DFT (r2SCAN) run on (010)-oriented InO4V surface (Cmcm) finished: surface energy = 0.87 J/m²
DFT (r2SCAN) run on O5Rb2Se2 (P1) finished: net moment = 0.00 μB per atom
r2SCAN+rVV10 run on Sb2Se2Te (R-3m) finished: volume = 28.9 Å³ per atom [expt.: Sb2Se2Te (R3m): volume = 28.79 Å³/atom (diffraction)]
DFT (r2SCAN) run on (11-20)-oriented C3N6Sc2 surface (R-3c) finished: surface energy = 0.67 J/m²